| Crystal | Symmetry | Functional | Atomic volume [A^3/atom] | measured |
|---|---|---|---|---|
| hexagonal In2Bi | P6_3/mmc, #194 | r2SCAN+rVV10 | 28.3 | - |
| monoclinic Li3Ca4RhN4 | Pm, #6 | DFT-r2SCAN | 14.3 | - |
| KBiNb2O7 | P1 | DFT-HSE06 | 15.1 | - |
| YRh6Si4 | P-6m2 | DFT-r2SCAN | 14.4 | - |
| trigonal BaLaCu2Sb2 | P-3m1, #164 | DFT-r2SCAN | 27.0 | - |
| orthorhombic Rb2OTe | Cmc2_1, #36 | DFT-r2SCAN | 31.9 | - |
| Ni2AlGe | Fm-3m | DFT-r2SCAN | 11.9 | - |
| monoclinic AlI4 | P2_1, #4 | rev-vdW-DF2 | 43.1 | - |
| tetragonal AgZnAuI4 | I-4, #82 | DFT-r2SCAN | 35.3 | - |
| trigonal bismuth orthophosphate | - | DFT-r2SCAN | 15.3 | volume 15.08 Å³/atom (diffraction) |
| orthorhombic Th2Ir6B3 | Pmm2, #25 | DFT-PBEsol | 14.5 | - |
| tetragonal KCuTe2 | P4/nmm, #129 | r2SCAN+rVV10 | 28.7 | - |
| tetragonal CaAgTeF | P4/nmm, #129 | r2SCAN+rVV10 | 20.4 | - |
| trigonal Sr4Al4Si4H3 | P3m1, #156 | DFT-r2SCAN | 20.3 | - |
| tetragonal Sr4BiSbO | I4mm, #107 | DFT-r2SCAN | 31.3 | - |
| monoclinic Tl3BiCu2Te4 | C2/m, #12 | r2SCAN+rVV10 | 29.6 | - |
| triclinic (HF)4(NF3) | P1, #1 | optB86b-vdW | 11.9 | - |
| trigonal LiSc2Be6P6 | P-31m, #162 | DFT-r2SCAN | 14.1 | - |
| tetragonal Na2ZnSiSe4 | I-4, #82 | r2SCAN+rVV10 | 25.0 | - |
| tetragonal calcium tetrafluoroberyllate | I4_1/amd, #141 | r2SCAN+rVV10 | 11.8 | - |
| rhombohedral K2MoGe2 | R-3, #148 | DFT-r2SCAN | 29.3 | - |
| hexagonal strontium metagermanate | P6_3/mmc, #194 | DFT-r2SCAN | 11.7 | SrGeO3 (C2/c): volume 15.91 Å³/atom (293 K, diffraction) |
| HfTeCl2 | Immm | DFT-PBE | 33.3 | - |
| monoclinic Te7O12F4 | C2, #5 | r2SCAN+rVV10 | 15.1 | - |
| trigonal YScCCl2 | P3m1, #156 | HSE06+D3 | 19.2 | - |
| rhombohedral barium metatitanate | - | r2SCAN+rVV10 | 12.8 | volume 12.84 Å³/atom (diffraction) |
| α-beryllium dichloride | - | DFT-r2SCAN | 23.7 | volume 22.58 Å³/atom (diffraction) |
| orthorhombic KSn3As3 | Pnma, #62 | r2SCAN+rVV10 | 29.0 | - |
| Cs2Nb3TcO12 | P213 | DFT-r2SCAN | 15.9 | - |
| orthorhombic Na2GeAs2 | Ibam, #72 | r2SCAN+rVV10 | 24.7 | - |
| monoclinic NaPb2SbTe4 | C2/m, #12 | DFT-r2SCAN | 33.5 | - |
| RbNbO3 | C2/m | DFT-r2SCAN | 16.7 | RbNbO3 (P-1): volume 17.27 Å³/atom (diffraction) |